Calculated properties

* Al1 As1 P1 Tl1 [Cc]: HSE06 computed smallest direct gap 1.141 eV, hole mass (harmonic mean over directions) 0.166 m_e
* ZrAgCu4 [F-43m]: PBEsol electron-phonon coupling constant λ 0.510, electrons' mean free path at 300 K 3.832 nm
* Au3SF2 [Immm], +2.4% uniaxial strain along [100]: HSE06+D3(BJ) computed band gap 0.0 eV
* ordered Ba0.75Sr0.25O [Pm-3m]: HSE06 computed band gap 3.4 eV
* Cd1 Mg1 S4 Zn2 [Cm], +2.4% biaxial strain in the (001) plane, other dimensions held: HSE06 computed band gap 2.9 eV
* Ba1 Cu1 Sn3 [I4mm]: HSE06 computed band gap 0.0 eV
* Hg2 Li1 S4 Tl1 [I-42m]: HISS volume 24 Å³ per atom
* Cs1 Cu3 S2 [C2/m]: HSE06 density 5.309 g/cm³, mean distance to the nearest neighbour 2.487 Å, lattice constant a 14.90 Å, lattice constant b 3.980 Å, lattice constant c 8.765 Å, β of the conventional cell 111.1 °
* C1 Si1 Zr3 [Pm-3m]: BEEF-vdW volume 18 Å³ per atom
* Ba4PbTeSe4 [I4/m]: PBEsol volume 35 Å³ per atom
* C2 Ga1 Ge1 Zr4 [P-6m2]: PET-OMAD-S (machine-learned potential) bulk modulus 130 GPa
* hexagonal tantalum diboride: PBEsol electrons' mean free path at 300 K 6.629 nm
* defect chalcopyrite manganese gallium selenide, -1.2% biaxial strain in the (001) plane: mBJ net magnetic moment 0.7 μB per atom
* H6 Li2 Mg1 Zn1 [R3], at 6 GPa: HSE06 computed band gap 3.9 eV
* LiS [P-1]: r2SCAN (remark: without LO-TO splitting) highest zone-center phonon frequency 461 cm⁻¹
* Br1 Ca4 I1 P2 [P2/m]: r2SCAN (remark: without LO-TO splitting) highest zone-center phonon frequency 295 cm⁻¹
* O4 P1 W1 [Amm2]: PBEsol transverse speed of sound in a polycrystal 3.039 km/s, elastic Debye temperature 407.6 K
* Se1 Te2 Ti3 [R32], on the lattice of Zr3Te2Se: PET-OMat-S (machine-learned potential) lowest optical phonon at the zone centre (negative if imaginary) 80.15 cm⁻¹
* gadolinium pyrosilicate [C2/m], at 10 GPa: PBEsol longest distance from O to its first shell of neighbours 1.643 Å, change in volume -7.451 %
* ordered Mg0.5Cd0.5At2 [I4_1/a]: rMGGAC (remark: doubtful) hole mass (harmonic mean over directions) 1.387 m_e
* Cu1 Ni1 [Pm-3m]: r2SCAN formation energy 0.1 eV per atom
* La2 Lu1 O3 [P-3m1]: r2SCAN computed band gap 0.0 eV
* carbon dioxide [C2]: HISS computed band gap 11.3 eV
* magnesium boron nitride [P6_3/mmc], -3% biaxial strain in the (0001) plane: HSE06 lattice constant a 3.424 Å, lattice constant c 16.26 Å, density 2.529 g/cm³, mean distance to the nearest neighbour 1.725 Å, shortest distance from B to its first shell of neighbours 1.334 Å, longest distance from B to its first shell of neighbours 1.334 Å [experiment: Mg3BN3 (hexagonal, Mg3BN3(I), low-pressure phase, P63/mmc): density 2.39 g/cm³; unstrained Mg3BN3 (P63/mmc): a = 3.545, c = 16.035 Å (diffraction)]
* C1 Ru2 [Pnnm]: r2SCAN+rVV10 density of states within about 0.2 eV of the Fermi level 0.950 states/eV per atom
* Al5 Ga2 N7 [R3m]: PBEsol computed band gap 2.7 eV
* Hf1 Mg2 O4 [Fd-3m]: PET-MAD-S 1.6 (machine-learned potential) mean lattice thermal conductivity at 300 K 16.82 W/(m K), mean lattice thermal conductivity at 300 K with a single isotope of each element 17.06 W/(m K)
* Pt1 Rh5 [P4/mmm]: HSE06 formation energy 0.0 eV per atom
* Ag1 Zn2 Zr1 [Fm-3m]: LDA computed band gap 0.0 eV
* Cd1 Mg1 S3 Zn1 [R3m], +2% uniaxial strain along [11-20]: HSE06 computed smallest direct gap 2.828 eV
* LuScTe2BrCl [Pmm2], -1.5% biaxial strain in the (001) plane: r2SCAN+D3(BJ) (remark: without LO-TO splitting) highest zone-center phonon frequency 282 cm⁻¹
* bismuth niobate [Pbcn], on the lattice of BiVO4: PBEsol computed smallest direct gap 2.423 eV [experiment: unstrained BiNbO4 (P-1): band gap 3.36 eV (powder, diffuse reflectance)]